{"formula": "(11-1) IrInSi₃P₄ surface", "sg": "P1, #1", "xc": "DFT (r2SCAN)", "remark": "may be polar", "surface energy per unit area [J m⁻²]": 1.25}
{"formula": "TiNbO₃(PO₄)", "sg": "Pc, #7", "xc": "DFT (r2SCAN)", "enthalpy of formation [eV atom⁻¹]": -2.84}
{"formula": "(001) W₅Si₆ surface", "sg": "I4/mmm, #139", "xc": "DFT (r2SCAN)", "work function φ [eV]": 4.28}
{"formula": "Na4Au2Se", "sg": "I4/mmm", "xc": "hybrid DFT (HSE06)", "calculated E_gap [eV]": 0.00}
{"formula": "La₁₃Nd₆O₂₈", "sg": "P-3m1, #164", "xc": "DFT (r2SCAN)", "mean atomic volume [Å3/atom]": 16.2}
{"formula": "tetragonal LiMnO2", "sg": "I41/amd", "xc": "r2SCAN+U", "largest site-resolved magnetic moment [Bohr magnetons]": 3.30, "magnetic polarization J [T]": 0.00, "energy of the lowest non-ferromagnetic order relative to the ferromagnetic state [meV per magnetic atom]": -57, "expt.": "LiMnO2 (Pmmn): ordered moment 3.69 μB (for Mn, at 11 K, by neutron diffraction, on a powder)"}
{"formula": "(130) KTlZrF₈ surface", "sg": "C2/c, #15", "xc": "DFT (r2SCAN)", "surface energy per unit area [J m⁻²]": 0.38}
{"formula": "Cs₃RbTlAl₃S₈", "sg": "Cc, #9", "xc": "DFT (r2SCAN)", "mean atomic volume [Å3/atom]": 29.0}